| Crystal | Space group | Case | Functional | Volume [Å³/atom] | experiment |
|---|---|---|---|---|---|
| CaScSeS | R3m, #160 | - | TM | 21.1 | - |
| alpha-LiAlO₂ | R-3m, #166 | - | DFT (PBEsol) | 8.0 | LiAlO2 (P41212): volume = 10.43 Å³/atom (345 K, diffraction) |
| HgZn₃S₄ | P-43m, #215 | - | DFT-LDA | 20.1 | - |
| HfZr₃Pt₂ | P4mm, #99 | - | DFT-LDA | 18.8 | - |
| Sr2AlO4 | I4/mmm | - | HSE12s | 12.7 | - |
| KRbAuBr₃F | Pm, #6 | - | SevenNet-l3i5 (machine-learned potential) | 32.6 | - |
| YCo₂BGe | I4mm, #107 | - | DFT-LDA | 12.7 | - |
| ScTiP₂ | R-3m, #166 | at 5 GPa | MACE-MPA-0 (machine-learned potential) | 16.1 | - |
| ZnGaPS | R3m, #160 | - | DFT-LDA | 19.4 | - |
| Bi₄As₂Se₃S | Cm, #8 | - | HISS | 27.6 | - |
| Mg₂Si | Fm-3m, #225 | biaxially strained by -1.5% in the (110) plane | B3LYP | 20.9 | unstrained Mg2Si (Fm-3m): volume = 21.22 Å³/atom (diffraction) |
| Sc₃Ni₂Zn | P4/mmm, #123 | - | SevenNet-l3i5 (machine-learned potential) | 17.0 | - |
| CaNiGa₆ | P4/mmm, #123 | - | r2SCAN meta-GGA | 17.6 | - |
| BaS3 | Cmcm | - | r2SCAN meta-GGA | 30.5 | BaS3 (P21212): volume = 24.16 Å³/atom (diffraction) |
| TaNb2W2Mo | Amm2 | - | GAM | 16.9 | - |
| Ni₂Ga₂Pb | P-3m1, #164 | - | DFT (PBEsol) | 16.0 | - |
| CoBiS | Pmn2₁, #31 | biaxially strained by +2.25% in the (010) plane | r²SCAN+SOC | 18.8 | - |
| I₂Br | C2, #5 | +3% [010] uniaxial strain | rVV10 | 39.5 | - |
| GaSc₂Al₂N₅ | C2, #5 | - | optPBE-vdW | 12.4 | - |
| CuInSSe | I212121 | -0.75% uniaxial strain along [001] | r²SCAN+SOC | 22.8 | - |
| Ag₂ScSn | P4/mmm, #123 | - | DFT-LDA | 18.6 | - |
| Ti2NiAl8 | P4/mmm | - | HSE06 hybrid DFT | 15.3 | - |
| Ag3PS4 | P-43m | - | DFT (PBEsol) | 20.9 | Ag3PS4 (Pmn21): volume = 21.32 Å³/atom (diffraction) |
| VRh | Cmmm, #65 | - | vdW-DF | 14.2 | VRh (P4/mmm): volume = 13.58 Å³/atom (diffraction) |
| Mo₃Rh₂Ni | P-6m2, #187 | - | DFT (PBEsol) | 13.9 | - |
| Ru₄Zn₂SnGe | P4/mmm, #123 | - | optB88-vdW | 14.6 | - |
| CaNi₂Ga | R-3m, #166 | - | rSCAN | 17.8 | - |
| RbIr₂As₂ | I4/mmm, #139 | - | PET-MAD-S 1.6 (machine-learned potential) | 22.7 | - |
| InGa₃Sb₂As₂ | P3m1, #156 | - | PET-OMat-S (machine-learned potential) | 28.4 | - |
| spinel Zn₂SnO₄ | - | - | PBEsol+U+SOC | 11.5 | - |
| SnGe₄ | R3m, #160 | - | PET-OMat-S (machine-learned potential) | 26.4 | - |
| LuAgSeTe | R-3m, #166 | - | PET-OMat-S (machine-learned potential) | 26.6 | - |